In experiments on GaSb (zincblende, F-43m), the band gap is 0.7 eV (300 K). gallium antimonide [Pa3̄, #205] was studied in PBEsol+D3(BJ), where its calculated band gap equals 0.0 eV.
Within r²SCAN, Nb₆Ni₇ mu phase is found to have a calculated band gap of 0.0 eV.
Within r²SCAN+SOC, MgHf₂Pt₄Zn [R3̄m, #166] (+2.4% axial strain in the [0001] direction) is found to have a calculated band gap of 0.0 eV.
Within LDA (VWN), Pb₂Sn₂STe₃ [P4mm, #99] (remark: doubtful: the gap is so narrow that the bands may be crossed or inverted) is found to have a calculated band gap of 0.1 eV.
CaPdPO6 [P312] (-1.2% biaxial strain in the (0001) plane) was studied in r²SCAN+rVV10, where its calculated band gap equals 0.0 eV.
La4Au3Ag [Pmm2] was studied in LDA, where its calculated band gap equals 0.0 eV.
Within HSE, Y₂Pt₄InGa [P3̄m1, #164] is found to have a calculated band gap of 0.0 eV.
Within HSE, Ti2SiGeO8 [I-4m2] is found to have a calculated band gap of 4.4 eV.
Within HSE, Al₃BAs₃Sb [Amm2, #38] is found to have a calculated band gap of 1.4 eV.
Within r²SCAN+SOC, CaNiGa₆ [P4/mmm, #123] is found to have a calculated band gap of 0.0 eV.
lead(II) molybdate [I4₁/amd, #141] (constrained to the BaMoO₄ lattice) was studied in r²SCAN-L, where its calculated band gap equals 3.5 eV.
In experiments on Cu2HgSnSe4 (I-42m), the band gap is 0.17 eV (stannite, 300 K, direct). Within CAM-B3LYP, stannite Cu₂HgSnSe₄ is found to have a calculated band gap of 2.6 eV.